CrSeBr (space group P3m1), neutral Se vacancy, 27-atom cell, from the pure elements by LDA (remark: doubtful: it includes the strain energy of another functional's geometry) -> defect formation energy 2.97 eV
L12 FePd₃, substitutional Mn on the Fe site, 1 out of 8 by HSE06 -> DOS within ~0.4 eV of E_F 0.400 states/eV per atom, spin polarization ratio near the Fermi energy -31.73 %, total spin moment m_s of the cell 37.02 μB, largest single-site spin moment (m_max) 4.374 μB
CoIn (space group P6/mmm, no. 191), substitutional Mg on the In site (site 2 of 2), 1 out of 18 by PBEsol (remark: doubtful) -> total spin moment m_s of the cell 17.02 μB
AlAu₂, (001)-cut slab, approximately 11 Å thick by optPBE-vdW -> DOS within ~0.2 eV of E_F 0.353 states/eV per atom
ordered Mg₀.₇₅Cd₀.₂₅Te (space group P4̄m2, no. 115), substitutional I on the Te site (next to 2 Cd and 2 Mg), 1 out of 16 by r2SCAN+D3(BJ) -> computed largest E_g near the Fermi energy 2.314 eV, computed energy gap between occupied and unoccupied states 0.000 eV; vs observed: Mg0.75Cd0.25Te (alloy, F-43m): band gap = 2.8 eV (film)
BiCd₇Se₈ (space group Cm, no. 8), two dopants in close proximity by LDA (remark: doubtful: it includes the strain energy of another functional's geometry) -> E_int of the pair (< 0 for attraction) -0.648 eV
Al₆As₄GaP₃ (space group Imm2, no. 44), neutral Ga-on-As antisite defect (site 4 of 4), 28-atom supercell, referenced to the pure elements by vdW-DF (remark: doubtful: it includes the strain energy of another functional's geometry) -> defect formation energy 2.97 eV
Cl₄Cs₂F₂Ge (space group I4/mmm, no. 139), substitutional Ga on the Ge site, 1 out of 4 by HSE06 -> computed largest E_g near the Fermi energy 4.202 eV, computed energy gap between occupied and unoccupied states 0.000 eV, largest single-site spin moment (m_max) 0.166 μB
Au8In2SnPbSb4 (space group Cmmm) by PBEsol -> formation energy per atom -0.08 eV atom⁻¹
B31 NiSi by HSE06 -> formation energy per atom -0.53 eV atom⁻¹; vs observed: formation enthalpy = -20.6 kcal/mol (298 K)
CuIn₄ (space group C2/m, no. 12), neutral Cu vacancy defect, In-rich limit, 30-atom supercell by PBEsol -> defect formation energy 0.41 eV
BBe₄ (100) surface (space group P4/nmm, no. 129), 5.0-Å-thick slab by HISS (remark: doubtful: it includes the strain energy of another functional's geometry) -> surface energy per unit area 2.30 J/m^2
AsP₃ (space group Cm, no. 8), free-standing 2D crystal, 3-layer-thick film by HSE06+D3(BJ) (remark: doubtful) -> ionization potential 5.96 eV
As₂Ta, (101)-cut slab, ~10 Å thick, outermost As replaced by P by r2SCAN -> DOS within ~0.2 eV of E_F 0.415 states/eV per atom
Ba₂Se₃ (010) surface (space group Cmc2₁, no. 36), 17.6-Å-thick slab by HSE12 -> computed energy band gap 2.58 eV
CaGa₂La₂Ni₄ (space group C2/m, no. 12), substitutional Co on the Ni site (4-fold site), 1 out of 12 by PBEsol -> substitution energy E_sub 0.55 eV